{"compound": "CrVO4-type indium phosphate", "system": "mercury replacing indium, 1 in 8", "method": "r2SCAN+rVV10", "theoretical widest gap in the density of states around EF [eV]": 2.978, "theoretical energy of the lowest unoccupied state relative to the highest occupied state [eV]": 0.000, "experiment": "undoped InPO4 (orthorhombic, Cmcm): band gap 4.5 eV"}
{"compound": "Ag₂PbGeS₄", "space_group": "Ama2, no. 40", "system": "neutral germanium-on-lead antisite defect, 32-atom cell", "method": "DFT-r2SCAN", "theoretical widest gap in the density of states around EF [eV]": 1.601, "theoretical energy of the lowest unoccupied state relative to the highest occupied state [eV]": 1.601, "experiment": "undoped Ag2PbGeS4 (Ama2): band gap 1.82 eV (absorption onset)"}
{"compound": "KCdFCl₂", "space_group": "P2₁/m, no. 11", "method": "DFT-HSE06", "theoretical widest gap in the density of states around EF [eV]": 5.359, "theoretical energy of the lowest unoccupied state relative to the highest occupied state [eV]": 5.359}
{"compound": "cadmium zinc oxide CdZn₃O₄", "space_group": "Pmn2₁, no. 31", "method": "DFT-HSE06", "theoretical widest gap in the density of states around EF [eV]": 1.999, "theoretical energy of the lowest unoccupied state relative to the highest occupied state [eV]": 1.999, "experiment": "CdZn3O4 (alloy, P63mc): band gap 2.46 eV (film, near-band-edge luminescence)"}
{"compound": "wadsleyite (Mg2SiO4)", "space_group": "Imma", "method": "rSCAN", "theoretical widest gap in the density of states around EF [eV]": 5.553, "theoretical energy of the lowest unoccupied state relative to the highest occupied state [eV]": 5.553, "experiment": "Mg2SiO4 (forsterite, Pnma): band gap 8.4 eV (single crystal)"}
{"compound": "In4Al4As3Sb5", "space_group": "Fmm2", "method": "DFT-PBEsol", "theoretical widest gap in the density of states around EF [eV]": 0.274, "theoretical energy of the lowest unoccupied state relative to the highest occupied state [eV]": 0.274}
{"compound": "LiAs", "space_group": "P21/c", "system": "neutral As vacancy (site 1 of 2), 32-atom cell", "method": "DFT-HSE06", "theoretical widest gap in the density of states around EF [eV]": 0.487, "theoretical energy of the lowest unoccupied state relative to the highest occupied state [eV]": 0.000}
{"compound": "MgCdS2", "space_group": "Pmmn", "method": "DFT-HSE06", "theoretical widest gap in the density of states around EF [eV]": 2.223, "theoretical energy of the lowest unoccupied state relative to the highest occupied state [eV]": 2.223}
{"compound": "In5AlN6", "space_group": "P3m1", "system": "neutral In vacancy (site 4 of 5), 36-atom cell", "method": "PBEsol0", "remark": "doubtful", "theoretical widest gap in the density of states around EF [eV]": 0.913, "theoretical energy of the lowest unoccupied state relative to the highest occupied state [eV]": 0.913}
{"compound": "Rb₃VCO₈", "space_group": "Cm, no. 8", "method": "DFT-HSE06", "theoretical widest gap in the density of states around EF [eV]": 4.175, "theoretical energy of the lowest unoccupied state relative to the highest occupied state [eV]": 4.175}
{"compound": "Ga₃Al₄P₄As₃", "space_group": "R3m, no. 160", "method": "evGW@r2SCAN", "theoretical widest gap in the density of states around EF [eV]": 1.847, "theoretical energy of the lowest unoccupied state relative to the highest occupied state [eV]": 1.847}
{"compound": "RbK₂SbBr₆", "space_group": "R3, no. 146", "system": "oxygen replacing bromine (site 2 of 2), 1 in 18", "method": "DFT-PBEsol", "theoretical widest gap in the density of states around EF [eV]": 2.488, "theoretical energy of the lowest unoccupied state relative to the highest occupied state [eV]": 0.210}
{"compound": "calcium cobalt fluoride CaCoF₅", "space_group": "C2/c, no. 15", "system": "neutral fluorine-site vacancy (site 3 of 3), 28-atom cell", "method": "r2SCAN+rVV10", "remark": "not the ground state", "theoretical widest gap in the density of states around EF [eV]": 0.750, "theoretical energy of the lowest unoccupied state relative to the highest occupied state [eV]": 0.021}
{"compound": "indium gallium nitride In₄GaN₅", "space_group": "R3m, no. 160", "system": "neutral fluorine interstitial, 30-atom cell", "method": "DFT-HSE06", "theoretical widest gap in the density of states around EF [eV]": 0.935, "theoretical energy of the lowest unoccupied state relative to the highest occupied state [eV]": 0.935, "net spin magnetisation per cell [Bohr magnetons]": 1, "highest spin moment of any atom [Bohr magnetons]": 0.601, "experiment": "Ga0.2In0.8N (alloy, P63mc): band gap 0.98 eV (film, 10 K, photoluminescence)"}
{"compound": "scandium carbide Sc₄C₃", "space_group": "I-43d, no. 220", "method": "DFT-HSE06", "theoretical widest gap in the density of states around EF [eV]": 1.048, "theoretical energy of the lowest unoccupied state relative to the highest occupied state [eV]": 1.048}
{"compound": "SnGe2Si5", "space_group": "P-42m", "method": "revPBE0", "theoretical widest gap in the density of states around EF [eV]": 1.377, "theoretical energy of the lowest unoccupied state relative to the highest occupied state [eV]": 1.377}
{"compound": "HfGeSiN₄", "space_group": "Cm, no. 8", "system": "neutral silicon-site vacancy (4-fold site), 28-atom cell", "method": "DFT-PBEsol", "remark": "doubtful: the moment doesn't fit the electron count, so bands are partly filled on this k-mesh", "theoretical widest gap in the density of states around EF [eV]": 1.345, "theoretical energy of the lowest unoccupied state relative to the highest occupied state [eV]": 0.000}
{"compound": "InAl₂BN₄", "space_group": "P-42m, no. 111", "system": "neutral aluminum-site vacancy, 64-atom cell", "method": "DFT-HSE06", "theoretical widest gap in the density of states around EF [eV]": 1.322, "theoretical energy of the lowest unoccupied state relative to the highest occupied state [eV]": 0.392, "net spin magnetisation per cell [Bohr magnetons]": 3, "highest spin moment of any atom [Bohr magnetons]": 0.433}
{"compound": "ZrSe₂I₂", "system": "phosphorus replacing selenium (site 1 of 2) in a sheet, 1 in 12", "method": "HSEsol", "theoretical widest gap in the density of states around EF [eV]": 1.070, "theoretical energy of the lowest unoccupied state relative to the highest occupied state [eV]": 1.070, "net spin magnetisation per cell [Bohr magnetons]": 1, "highest spin moment of any atom [Bohr magnetons]": 0.170}
{"compound": "anatase (titanium dioxide)", "system": "rhodium replacing titanium, 1 in 10", "method": "DFT-HSE06", "remark": "doubtful", "theoretical widest gap in the density of states around EF [eV]": 1.874, "experiment": "undoped TiO2 (anatase, I41/amd): band gap 3.2 eV (bulk value)"}
{"compound": "open-framework Si (Si24)", "space_group": "Cmcm", "system": "Fe substituting for Si (site 1 of 3), 1 in 36", "method": "B1WC", "theoretical widest gap in the density of states around EF [eV]": 0.923, "theoretical energy of the lowest unoccupied state relative to the highest occupied state [eV]": 0.923, "experiment": "undoped Si (Si24, Cmcm): band gap 1.35 eV (quasi-direct)"}
{"compound": "Cd7HgSe7Te", "space_group": "Cm", "system": "neutral Se vacancy (site 5 of 7), 32-atom cell", "method": "DFT-r2SCAN", "theoretical widest gap in the density of states around EF [eV]": 0.960, "theoretical energy of the lowest unoccupied state relative to the highest occupied state [eV]": 0.960}
{"compound": "Na₂BiSbTe₄", "space_group": "P2/m, no. 10", "method": "DD-RSH-CAM", "theoretical widest gap in the density of states around EF [eV]": 1.290, "theoretical energy of the lowest unoccupied state relative to the highest occupied state [eV]": 1.290}
{"compound": "SrSn2Se3", "space_group": "P-3m1", "method": "DFT-HSE06", "theoretical widest gap in the density of states around EF [eV]": 0.849, "theoretical energy of the lowest unoccupied state relative to the highest occupied state [eV]": 0.849}
{"compound": "indium gallium antimonide In₃Ga₂Sb₅", "space_group": "Cm, no. 8", "system": "neutral oxygen interstitial, 30-atom cell", "method": "DFT-HSE06", "theoretical widest gap in the density of states around EF [eV]": 0.543, "theoretical energy of the lowest unoccupied state relative to the highest occupied state [eV]": 0.543}
{"compound": "β1-K₂ThF₆", "system": "neutral potassium-site vacancy, 27-atom cell", "method": "DFT-PBEsol", "theoretical widest gap in the density of states around EF [eV]": 6.654, "theoretical energy of the lowest unoccupied state relative to the highest occupied state [eV]": 0.000}
{"compound": "BaSi4O9", "space_group": "P-6c2", "system": "Se substituting for O (3-fold site), 1 in 18", "method": "DSH", "theoretical widest gap in the density of states around EF [eV]": 6.490, "theoretical energy of the lowest unoccupied state relative to the highest occupied state [eV]": 6.490}
{"compound": "zinc cyanamide (ZnCN₂)", "space_group": "R-3m, no. 166", "system": "neutral fluorine interstitial, 32-atom cell", "method": "B1WC", "remark": "doubtful: a hybrid seldom loses a moment, so this one has probably kept a false state from its start", "theoretical widest gap in the density of states around EF [eV]": 2.385, "theoretical energy of the lowest unoccupied state relative to the highest occupied state [eV]": 0.000, "net spin magnetisation per cell [Bohr magnetons]": 0.000, "highest spin moment of any atom [Bohr magnetons]": 0.000, "experiment": "undoped ZnCN2 (I-42d): band gap 4.32 eV (indirect gap)"}
{"compound": "scandium gallium aluminum nitride ScGaAl₆N₈", "space_group": "Pm, no. 6", "method": "DFT-HSE06", "theoretical widest gap in the density of states around EF [eV]": 4.987, "theoretical energy of the lowest unoccupied state relative to the highest occupied state [eV]": 4.987}
{"compound": "iridium diselenide (IrSe₂)", "space_group": "Pnma, no. 62", "method": "DFT-HSE06", "theoretical widest gap in the density of states around EF [eV]": 0.779, "theoretical energy of the lowest unoccupied state relative to the highest occupied state [eV]": 0.779, "experiment": "optical gap 1.0 eV (298 K, approximate)"}
{"compound": "eulytine (bismuth orthosilicate)", "system": "molybdenum replacing silicon, 1 in 6", "method": "N12", "theoretical widest gap in the density of states around EF [eV]": 2.777, "theoretical energy of the lowest unoccupied state relative to the highest occupied state [eV]": 0.662, "experiment": "undoped Bi4Si3O12 (I-43d): optical gap 4.35 eV (single crystal, transmission cut-off wavelength)"}
{"compound": "GaAl5P3Sb3", "space_group": "Pm", "method": "DFT-HSE06", "theoretical widest gap in the density of states around EF [eV]": 1.053, "theoretical energy of the lowest unoccupied state relative to the highest occupied state [eV]": 1.053}